Mo3O5 (P-1, triclinic) / HSE / calculated least direct gap 1.16 eV / density 6.20 g/cm³
AgSiTe2 (P-1, triclinic) / r²SCAN+rVV10 / calculated least direct gap 0.56 eV
MgAl2ZrN4 (Pc) / HSE / calculated least direct gap 4.92 eV / calculated band gap with spin-orbit coupling 4.59 eV
γ-GaSe / HSE / calculated least direct gap 1.84 eV / calculated band gap with spin-orbit coupling 1.82 eV; vs experiment: band gap 2.0 eV
LaIBr (R3m, rhombohedral) / HSE / calculated least direct gap 1.48 eV / calculated band gap with spin-orbit coupling 0.76 eV
Ag3CuF6 (P2_1/c, monoclinic) / HSE / calculated least direct gap 1.64 eV
Sr5As2S2 (P-4m2, tetragonal) / r²SCAN / calculated least direct gap 0.69 eV
Mn6WO12 (R-3) / HSE / calculated least direct gap 2.49 eV / density 5.98 g/cm³ / energy above competing phases 59 meV/atom